CsSc(SeO3)2 [Pnma, #62]
functional: LAK
cell volume per atom: 17.5 Å³/atom
lab value: volume = 17.12 Å³/atom (298 K, diffraction)

InF3 [R-3c, #167]
functional: vdW-DF2
unit cell dimension a: 5.357 Å
unit cell dimension c: 14.966 Å
lab value: a = 5.419, c = 14.43 Å (VF3 type)

RbBa2P5O15 [Pc, #7]
functional: B3LYP
cell volume per atom: 15.9 Å³/atom
lab value: volume = 14.94 Å³/atom (173 K, diffraction)

hematite (Fe2O3)
functional: PBE+D3
modulus of elasticity in shear (isotropic): 71.6 GPa
E_iso: 189 GPa
polycrystalline Poisson's ratio ν: 0.320
elastic stiffness c11: 287 GPa
elastic stiffness c12: 136 GPa
elastic stiffness c13: 115 GPa
lab value: shear modulus = 91 GPa, Young's modulus = 275 GPa (hematite), Poisson's ratio = 0.28 (hematite), C11 = 355.9 GPa (single crystal, 298 K, ultrasonic)